DFT results

[r²SCAN] KIBr6 (P-1, No. 2): E_form = -0.72 eV/atom
[HSE06] Nb2SnTe6 (C2/m, No. 12) (remark: doubtful: it includes the strain energy of another functional's geometry): E_form = -0.40 eV/atom
[SevenNet-l3i5 (machine-learned potential)] MoPd3Si2 (P4/mmm, No. 123): E_form = -0.17 eV/atom
[r²SCAN+D3(BJ)-ATM] Pt2CuAl (Cmmm, No. 65): E_form = -0.71 eV/atom
[LDA] Ag3AsSe3 (R3c) (remark: doubtful: it includes the strain energy of another functional's geometry): E_form = 0.03 eV/atom [measured: formation enthalpy -102 kJ/mol (at 298 K, by electromotive force measurements)]
[HSE06] Nb2Co2GaBi (I-42d, No. 122): E_form = -0.10 eV/atom
[r²SCAN] CrNi2 (Pnma): E_form = 0.16 eV/atom
[BEEF-vdW] LaAgIn5 (P4/mmm, No. 123): E_form = -0.25 eV/atom
[SevenNet-l3i5 (machine-learned potential)] Li4NiPtSe4 (Cm, No. 8): E_form = -0.81 eV/atom
[r²SCAN] ErNiAs (F-43m, No. 216): E_form = -1.06 eV/atom
[r²SCAN+rVV10] Sc5In2N7 (C2/m, No. 12), C2/m ordering, 38% unlike pairs (remark: doubtful: it includes the strain energy of another functional's geometry): E_form = -1.62 eV/atom
[HSE06] Pb4SnSe5 (R-3m, No. 166): E_form = -0.57 eV/atom
[PBEsol] NiFe (Pm-3m, No. 221): E_form = 0.11 eV/atom
[PBEsol] Mn2CoPt2Ni3 (Amm2, No. 38): E_form = -0.14 eV/atom
[mBEEF] Ti8Cr (I4/mmm, No. 139) (remark: doubtful: it includes the strain energy of another functional's geometry): E_form = 0.14 eV/atom
[PET-OMAD-S (machine-learned potential)] Zr2TiSi2 (P4/mbm, No. 127): E_form = -0.93 eV/atom